Within r2SCAN+D3, Ni₃(BO₃)₂ (nickel orthoborate) [Pnnm] (remark: D3 may have made this false; in its own antiferromagnetic order) is found to have a magnetic moment of 0.00 μB per atom. Within rVV10, marcasite-type ruthenium diantimonide [Pnnm] is found to have a P-wave velocity of 4.90 km s⁻¹, a shear-wave speed of 2.93 km s⁻¹ and a Debye temperature of 337 K. Measurements on RuSb2 (Pnnm) find a Debye temperature of 359 K (single crystal, calorimetric, specific heat).